Computed values

According to r2SCAN+rVV10, BaPdIn in C2/m has a cell volume per atom of 28.5 Å³/atom.
At the PBEsol level, Ru1 Ta3 in Fm-3m shows a cell volume per atom of 16.3 Å³/atom.
According to r2SCAN, Sc4Ti4Si3Ge in I4mm has a cell volume per atom of 18.3 Å³/atom.
At the r2SCAN level, Si1 Ti2 in I4/mcm shows a cell volume per atom of 15.5 Å³/atom.
According to r2SCAN+SOC, F4 Li1 Y1 in I41/a has a cell volume per atom of 11.9 Å³/atom. When F4 Li1 Y1 (I41/a) is measured, the volume is 11.93 Å³/atom (diffraction).
According to PBEsol, CdZn3S3Te in Cm has a cell volume per atom of 22.5 Å³/atom.
At the PBEsol level, Co1 Hf1 Si1 in Pnma shows a cell volume per atom of 14.0 Å³/atom.
According to PET-OMAD-S (machine-learned potential), La8Pt5AuPb2 in Fmm2 has a cell volume per atom of 26.7 Å³/atom.
At the SevenNet-0 (machine-learned potential) level, Sr2Cu3AuSn4 in P1 shows a cell volume per atom of 23.5 Å³/atom.
At the HSE06 level, F6 K2 Zr1 in C2/c shows a cell volume per atom of 14.8 Å³/atom. Experiment gives it a volume of 14.49 Å³/atom (295 K, diffraction).
According to PET-MAD-S 1.6+D3(BJ) (machine-learned potential), Ga1 Li1 S2 in I-42d has a cell volume per atom of 19.6 Å³/atom. In experiments on Ga1 Li1 S2 (Pna21), the volume is 19.90 Å³/atom (diffraction).
At the PBEsol level, Cu4 Ni1 Pd1 Zn6 in I4/mmm shows a cell volume per atom of 12.5 Å³/atom.